{"formula": "perovskite RbMnF3", "sg": "Pm-3m", "xc": "HSE06 hybrid DFT", "ε∞": 2.25, "measured": "electronic permittivity 2.09 (single crystal, infrared reflectivity at room temperature)"}
{"formula": "chalcopyrite ZGP", "xc": "r2SCAN+rVV10", "cohesive energy (Ec) [eV/atom]": 3.49}
{"formula": "cubic Laves phase Ir2Y", "xc": "vdW-DF2", "cell volume per atom [A^3/atom]": 19.6, "measured": "volume 17.58 Å³/atom (diffraction)"}
{"formula": "Na2In2GeS6", "sg": "Cc", "xc": "vdW-DF-cx", "unit-cell parameter a [Å]": 12.140, "cell length b [Å]": 7.861, "unit-cell parameter c [Å]": 12.285, "β angle [degrees]": 108.77, "measured": "a = 12.165, b = 7.821, c = 12.236 Å (single crystal, 293 K, single-crystal X-ray diffraction, on the paper's own axes)"}